Simulation summary

compound; space group; system; lab value; functional; remark; calculated lowest direct bandgap [eV]
Ca₂NI; R-3m, rhombohedral; -; -; HSE06@PBE; -; 3.574
4H-CdI2; P63mc; -; smallest direct gap 3.8 eV (at an unstated temperature, by optical reflectivity, on a single crystal); HSE06@PBE; -; 3.208
B1 ZnO (001); -; slab thickness = 8.7 Å; bulk ZnO (P63mc): band gap 3.4 eV (298 K); HSE06@PBE; -; 3.415
Bi2Sb2S3Te3; Cm; -; -; PBE+D3(BJ); doubtful: the gap is so narrow that the bands may be crossed or inverted; 0.099
Li₂BaGeS₄ (100); I-42m, tetragonal; slab thickness = 10.0 Å; bulk Li2BaGeS4 (I-42m): band gap 3.66 eV (powder); r²SCAN+D3(BJ); -; 2.712
calcium copper phosphide (CaCuP); P6₃/mmc, hexagonal; (11-20) face, slab thickness = 6.1 Å; -; revPBE+D3(BJ); -; 0.395
Sb₂SeTe₂; R3m, rhombohedral; two-dimensional crystal, 2 monolayers; bulk Sb2SeTe2 (alloy, R-3m): band gap 0.42 eV (98 K, FTIR); r²SCAN+rVV10; -; 0.540
ordered Hg₀.₅Zn₀.₅O (11-20); P3m1, trigonal; slab thickness = 6.8 Å; -; PBE0+D3(BJ); -; 3.078